DFT results

## ilmenite-type LiNbO$_{3}$, ε$_{biax}$ = -1.5% in the (0001) plane
PET-OMAD-S (machine-learned potential) results
volume: 10.8 Å³ per atom
measured: unstrained LiNbO3 (R-3): volume = 11.26 Å³/atom (diffraction)

## FePSe$_{3}$ (space group #148), ε$_{biax}$ = -2.4% in the (0001) plane
PBE+D3(BJ) results
remark: doubtful: the gap is so narrow that the bands may be crossed or inverted
computed smallest direct gap: 0.081 eV
measured: unstrained FePSe3 (rhombohedral, R-3): optical gap = 1.3 eV

## rutile TiO2 (space group P42/mnm), -1.2% biaxial strain in the (100) plane
PBEsol results
lowest optical phonon at the zone centre (negative if imaginary): 102.4 cm⁻¹
mean electronic relative permittivity: 7.887
long-wavelength refractive index (mean over directions): 2.808
measured: unstrained TiO2 (rutile, P42/mnm): electronic permittivity = 7.37 (weighted mean over directions), refractive index = 2.6 (single crystal, at 1000 nm)

## Ti$_{3}$Mn$_{3}$InBi (space group #38)
LDA results
magnetic moment: 0.45 μB per atom

## Ge2SbInTe5 (space group P3m1)
PBE results
remark: doubtful: it includes the strain energy of another functional's geometry
formation energy: -0.14 eV per atom

## GaAl$_{2}$B$_{3}$N$_{6}$ (space group #156)
MACE-MPA-0 (machine-learned potential) results
formation energy: -0.80 eV per atom

## ordered MoReS$_{0.5}$Se$_{3.5}$ (space group #156)
rev-vdW-DF2 results
formation energy: -0.44 eV per atom

## CdSnSiGeO7 (space group P1), +1% biaxial strain in the (001) plane
PBE results
lattice constant a: 4.860 Å
lattice constant b: 5.603 Å
lattice constant c: 5.551 Å
density: 5.135 g/cm³
mean distance to the nearest neighbour: 1.781 Å
shortest distance from O to its first shell of neighbours: 1.631 Å

## Ge3Si3N8 (space group R3), -3.6% uniaxial strain along [0001]
PBEsol results
mean transverse strain: 0.742 %

## ordered NbS$_{1.5}$Se$_{0.5}$, isolated sheet
PBEsol results
lattice constant a: 3.327 Å
lattice constant b: 5.770 Å
mean distance to the nearest neighbour: 2.476 Å
height between the outermost atoms: 3.279 Å
shortest distance from Se to its first shell of neighbours: 2.596 Å
longest distance from Se to its first shell of neighbours: 2.605 Å

## GeSi$_{2}$ (space group #119), ε$_{biax}$ = +1% in the (001) plane
GW (G₀W₀@PBE) results
computed smallest direct gap: 0.893 eV

## Ti$_{8}$C$_{5}$ (space group #166), ε$_{biax}$ = +1.5% in the (0001) plane
r2SCAN results
volume: 12.6 Å³ per atom

## Hg$_{3}$Zn$_{3}$STe$_{5}$ (space group #156)
r2SCAN results
lattice constant a: 4.393 Å
lattice constant c: 21.84 Å
density: 6.680 g/cm³
mean distance to the nearest neighbour: 2.654 Å

## Cu$_{2}$PF (space group #115)
PBEsol results
density of states within about 0.2 eV of the Fermi level: 0.284 states/eV per atom
mean Fermi velocity: 5.855 10⁵ m/s

## 1T-Li$_{2}$MnO$_{2}$, uniaxially strained by +1.5% along [0001]
SevenNet-l3i5 (machine-learned potential) results
volume: 9.7 Å³ per atom
measured: unstrained Li2MnO2 (P-3m1): volume = 9.38 Å³/atom (diffraction)

## NbMoS$_{4}$, isolated sheet
LDA results
work function: 6.24 eV

## AgCu$_{2}$Pb (space group #216), lattice fixed to that of AgCu$_{2}$Sn
PBE results
computed band gap: 0.00 eV

## ordered Ge$_{0.5}$Si$_{0.5}$O$_{2}$ (space group #7)
GLLB-SC results
computed band gap: 7.37 eV

## AgScO2 (space group P3m1)
HSE06+D3(BJ) results
computed band gap: 1.95 eV
measured: AgScO2 (R-3m): optical gap = 3.8 eV (powder, diffuse reflectance)

## KLaHf2O6 (space group I-42m), +1.5% uniaxial strain along [001]
PBEsol results
volume: 13.5 Å³ per atom

## Mo$_{3}$Si$_{5}$C$_{8}$ (space group #156), ε$_{biax}$ = +1% in the (10$\bar{1}$0) plane
r2SCAN results
density of states within about 0.4 eV of the Fermi level: 0.375 states/eV per atom
energy relative to the unstrained cell: 2.987 meV/atom
mean in-plane stress, positive in tension: 4.170 GPa

## FeCoNi (space group P3m1)
MACE-MPA-0 (machine-learned potential) results
bulk modulus: 163 GPa
measured: FeCoNi (alloy, Fm-3m): bulk modulus = 177 GPa (from single-crystal sound velocities)

## Rb2Hf2O5 (space group P4/mmm)
PBEsol results
formation energy: -2.85 eV per atom

## Ag$_{5}$CuSn$_{2}$ (space group #25)
PBEsol results
formation energy: -0.02 eV per atom